Simulation summary

## Fe2MgO4 [I4_1/amd]
DFT-PBEsol results
largest spin moment on one atom: 3.718 μB
expt.: Fe2MgO4 (spinel, Fd-3m): ordered moment 3.89 μB (for Fe, Fe3+ on tetrahedral A site, 14 mol% Mg on A sites, neutron diffraction)

## Heusler FeCo2Si
DFT (LDA) results
largest spin moment on one atom: 2.563 μB
expt.: ordered moment 2.6 μB (L2_1 full Heusler, for Fe, 300 K, XMCD at L2)